Calculated properties

According to GGA-PBE, FeCoNi2 (space group F-43m, #216) has a formation energy per atom of 0.03 eV/atom.

According to r²SCAN, Re4S2SeTe5 (space group P3m1, #156) (remark: doubtful: it includes the strain energy of another functional's geometry) has a formation energy per atom of 0.05 eV/atom.

At the GGA-PBEsol level, Mg2TeS (space group P-4m2, #115) (remark: doubtful: it includes the strain energy of another functional's geometry) shows a formation energy per atom of -1.07 eV/atom.

At the PBE+U level, KBaFeO3 (space group Cmce, #64) shows a formation energy per atom of -2.22 eV/atom.

According to PET-OMat-S (machine-learned potential), In3GaBN5 (space group R3m, #160) has a formation energy per atom of 0.07 eV/atom.

At the GGA-PBE level, Re6PbGeC2 (space group P4/mmm, #123) shows a formation energy per atom of 0.69 eV/atom.

According to GGA-PBE, TiTaC2 (space group R3m, #160) has a formation energy per atom of -0.20 eV/atom.

According to rev-vdW-DF2, Cd2PCl (space group P4mm, #99) has a formation energy per atom of -0.35 eV/atom.

According to LDA, CdInAlO4 (space group Imma, #74) (remark: doubtful: it includes the strain energy of another functional's geometry) has a formation energy per atom of -2.14 eV/atom.

According to MACE-MPA-0 (machine-learned potential), cubic perovskite CaNbO3 has a formation energy per atom of -2.80 eV/atom.

At the r²SCAN level, Ce2NiZrO6 (space group Fm-3m) (remark: doubtful: it includes the strain energy of another functional's geometry) shows a formation energy per atom of -2.99 eV/atom.

At the LAK level, SrZrO3 (space group Pnma) (remark: doubtful: it includes the strain energy of another functional's geometry) shows a formation energy per atom of -3.65 eV/atom. In experiments on it, the formation enthalpy is -1767.3 kJ/mol (298 K).

According to r2SCAN+D3(BJ), GeSiBi2Cl2 (space group Pmm2, #25) has a formation energy per atom of 0.03 eV/atom.

At the SevenNet-l3i5 (machine-learned potential) level, hafnium silicate (space group R-3m, #166) shows a formation energy per atom of -2.49 eV/atom. In the lab, HfSiO4 (I41/amd) shows a formation enthalpy of -2050 kJ/mol (powder, 298 K, drop solution calorimetry).

At the AM05 level, Hf3ZrSe8 (space group P-42m, #111) shows a formation energy per atom of -1.03 eV/atom.

At the MACE-MPA-0 (machine-learned potential) level, W2Mo2SSe7 (space group P3m1, #156) (remark: doubtful: it includes the strain energy of another functional's geometry) shows a formation energy per atom of -0.61 eV/atom.